DFT results

rhombohedral CaSiF6 (calcium hexafluorosilicate) (R-3), no spin | r²SCAN | G-modulus 20 GPa | elastic modulus 38 GPa
rhombohedral NaLiBa2F6 (R-3) | PBEsol | formation energy per atom -3.4 eV per atom
Rb2CuAuSe2 (P2/m) | r²SCAN | formation energy per atom -0.8 eV per atom
monoclinic K2CoBr4 (P21/m) | r2SCAN+U | formation energy per atom -1.5 eV per atom
monoclinic MgAl2S4 (magnesium thioaluminate) (Pc) | HSE06 | calculated electronic band gap 4.8 eV; vs experiment: MgAl2S4 (Pnma): band gap = 4.14 eV (single crystal, 300 K, optical energy gap)
monoclinic Na4Zn2B2O7 (C2) | a learned potential, which relaxed it where DFT didn't | volume V from ML-potential-only geometry optimization 11.76 Å³/atom | formation energy after relaxation with a machine-learned potential only -2.155 eV per atom | distance to the convex hull for the structure optimised solely with a machine-learnt potential 55 meV/atom
monoclinic Ca2CrSbO6 (P21/c) | r2SCAN+U+rVV10 | volume per atom 11 Å³/atom
hexagonal LaRu2 (P63/mmc) | PBEsol | volume per atom 18 Å³/atom; vs experiment: LaRu2 (Fd-3m): volume = 19.05 Å³/atom (diffraction)